First-principles data

At the PET-OMAD-S (machine-learned potential) level, HfSiS (P4/nmm, #129) shows a volume of 16.2 Å³ per atom. As measured, it has a volume of 16.52 Å³/atom (diffraction).